| Formula | Space group | System | observed | Method | Remark | Result |
|---|---|---|---|---|---|---|
| Mg$_4$ZnSe$_5$ | #12 | - | - | DFT-PBE | - | volume 21 Å³/atom |
| TiTaNbC3 | I4mm | on the lattice of VTaNbC3 | - | DFT-PBE | - | calculated band gap 0.0 eV |
| VTiSi$_2$ | #65 | - | - | vdW-DF-cx | doubtful | mean Fermi velocity 3.275 10⁵ m/s |
| KSrCO$_3$F | #187 | - | volume 16.07 Å³/atom (293 K, diffraction) | DFT-r2SCAN | - | volume 16 Å³/atom |